Q: What does PET-OMat-S+D3(BJ) (machine-learned potential) give for In2GaAs2Sb (Cm)?
A: The bulk elastic modulus is 52 GPa.

Q: What does PBE+D3(BJ) give for a 2D sheet of NbSSe (P63mc, hexagonal) (3 layers thick)?
A: The cleavage energy Ecl is 0.56 J m⁻².

Task: estimate the GGA-PBE result for W2MoSi6 (C222, orthorhombic).
Answer: mean atomic volume 13.6 Å³/atom

Task: estimate the r²SCAN result for a neutral molybdenum-site vacancy (VMo) in TaWMoN3 (R3, rhombohedral) (24-atom cell, μi = μi(pure element)).
Answer: E_form -1.63 eV

Q: What does MACE-MPA-0 (machine-learned potential) give for the (001) surface of rocksalt ScP (Fm-3m, cubic) (10.6 Å thick film)?
A: The surface energy per unit area is 0.86 J m⁻².

Task: estimate the r2SCAN+D3(BJ) result for Hg substituting for Ga (site 5 of 5) in In2Ga5AlSe8 (P3m1) (1 in 20) (remark: doubtful: the moment doesn't fit the electron count, so bands are partly filled on this k-mesh).
Answer: net magnetic moment of the simulation cell (spin only) 0.556 Bohr magnetons and maximum site-projected spin moment 0.035 Bohr magnetons

Task: estimate the EAM (force field) result for FePtNi6 (P4/mmm).
Answer: bulk elastic modulus 186 GPa

Q: What does PET-OMat-S (machine-learned potential) give for YVAs4 (Pmn21, orthorhombic)?
A: The Voigt–Reuss–Hill shear modulus is 40.11 GPa and the polycrystalline Young's modulus (Hill) is 104.5 GPa.

Task: estimate the SevenNet-0 (machine-learned potential) result for Mg2AlNbO6 (R3).
Answer: C44 62.72 GPa

Task: estimate the r²SCAN result for ordered Sn0.125Ge0.25Si0.625 (Cm, monoclinic).
Answer: formation enthalpy 0.07 eV atom⁻¹

Q: What does GGA-PBEsol give for the (11-20) surface of MoTiC2 (P-6m2, hexagonal) (3.6 Å thick film)?
A: The mean density of states in a window of roughly ±0.2 eV centred on EF is 0.649 states/eV per atom.

Q: What does PW91 give for Zr substituting for Ti in TiNbH4 (R-3m) (1 in 4)?
A: The mean density of states in a window of roughly ±0.4 eV centred on EF is 0.390 states/eV per atom.

Task: estimate the GGA-PBE result for a phosphorus-for-germanium substitution (PGe) (site 2 of 4) in Ge4Si3C (R3m, rhombohedral) (1/16 substitution).
Answer: mean density of states in a window of roughly ±0.4 eV centred on EF 0.121 states/eV per atom

Q: What does PET-OMat-S (machine-learned potential) give for the (100) surface of Ag3Sb (Pmmn, orthorhombic) (12.0 Å thick film)?
A: The surface energy per unit area is 0.43 J m⁻².

Task: estimate the optB86b-vdW result for a neutral Sn vacancy (site 3 of 3) in Sn3Si7 (Cm) (30-atom cell).
Answer: computed energy gap between occupied and unoccupied states 0.000 eV

Q: What does GGA-PBE give for the (100) surface of Sr2TiNbO6 (I4/m) (11.3 Å film)?
A: The surface energy per unit area is 1.10 J m⁻².

Task: estimate the GGA-PBEsol result for the (11-20) surface of Ca2NCl (R-3m, rhombohedral) (9.0 Å thick film).
Answer: average distance from each atom to its closest neighbor 2.419 Å, extent of the slab's atomic coordinates along the surface normal 7.537 Å and separation of the closest pair of atoms 2.220 Å

Task: estimate the GGA-PBEsol result for a phosphorus-for-sulfur substitution (PS) in ordered MgS0.5Se0.5 (C2/m, monoclinic) (biaxially strained by -2.4% in the (11-20) plane ({110} in cubic notation), substituted fraction 1/9) (remark: doubtful: the moment doesn't fit the electron count, so bands are partly filled on this k-mesh).
Answer: net magnetic moment of the simulation cell (spin only) 0.889 Bohr magnetons and maximum site-projected spin moment 0.207 Bohr magnetons

Q: What does GGA-PBE give for a sheet of AlGaSeS (remark: doubtful: it includes the strain energy of another functional's geometry)?
A: The ΔE_mix vs. isostructural 2D Ga2SeS and 2D Al2SeS is -28.93 meV/atom.

Q: What does HSE06@PBE give for a neutral selenium-site vacancy (VSe) (site 2 of 5) in Zn6SSe5 (P3m1, trigonal) (periodic cell with 36 atoms)?
A: The computed largest spacing between adjacent energy levels near the Fermi level is 2.353 eV and the computed energy gap between occupied and unoccupied states is 2.353 eV.

Q: What does GGA-PBE give for RuCo3Si4 (R3)?
A: The mean density of states in a window of roughly ±0.4 eV centred on EF is 0.513 states/eV per atom, the near-EF spin polarization is -27.50 % and the maximum site-projected spin moment is 0.298 Bohr magnetons.

Q: What does r²SCAN give for a neutral silicon-site vacancy (VSi) (site 5 of 9) in ordered Sn0.1Si0.9 (Cm, monoclinic) (periodic cell with 30 atoms) (remark: doubtful: the moment doesn't fit the electron count, so bands are partly filled on this k-mesh)?
A: The net magnetic moment of the simulation cell (spin only) is 0.667 Bohr magnetons and the maximum site-projected spin moment is 0.088 Bohr magnetons.

Task: estimate the SCAN result for ordered Sn0.25Si0.75 (P3m1, trigonal) (remark: doubtful: it includes the strain energy of another functional's geometry).
Answer: formation enthalpy 0.18 eV atom⁻¹

Q: What does GGA-PBEsol give for the (110) surface of AgCu3O2 (Cmce, orthorhombic) (8.7 Å thick film) (remark: doubtful: it includes the strain energy of another functional's geometry)?
A: The surface energy per unit area is 0.93 J m⁻².

Task: estimate the GGA-PBEsol result for LaRu2P2 (I4/mmm, tetragonal).
Answer: formation enthalpy -1.08 eV atom⁻¹

Task: estimate the GGA-PBEsol result for CsRbTl2Bi4O8 (C2, monoclinic).
Answer: computed band gap Eg 2.13 eV

Task: estimate the GGA-PBE result for the (010) surface of HfSiO4 (Cmmm, orthorhombic) (16.4 Å thick film).
Answer: surface energy per unit area 1.24 J m⁻²

Q: What does HSE06@PBE give for the (110) surface of rutile GeO2 (P42/mnm) (15.9 Å film)?
A: The ionization potential is 9.19 eV.

Q: What does HSE give for a neutral hafnium-site vacancy (VHf) (next to 1 S and 5 Se) in a sheet of HfSSe (periodic cell with 27 atoms) (remark: doubtful)?
A: The ionization potential is 6.49 eV.

Task: estimate the HSE result for the (110) surface of cubic Na3Bi (5.4 Å thick film).
Answer: computed band gap Eg 0.37 eV
Experimentally, Na3Bi (monolayer (single triple layer), (001) oriented, P63/mmc) has a band gap of 0.44 eV (monolayer, film, 5 K, scanning tunnelling spectroscopy).

Task: estimate the RPBE result for an indium-for-cadmium substitution (InCd) in sphalerite-type CdSe (1/16 substitution) (remark: doubtful: the moment doesn't fit the electron count, so bands are partly filled on this k-mesh).
Answer: net magnetic moment of the simulation cell (spin only) 0.593 Bohr magnetons and maximum site-projected spin moment 0.081 Bohr magnetons

Q: What does PBE+D3(BJ) give for ordered MoS0.25Se1.75 (P3m1, trigonal)?
A: The cell parameter a is 3.259 Å and the c is 25.26 Å.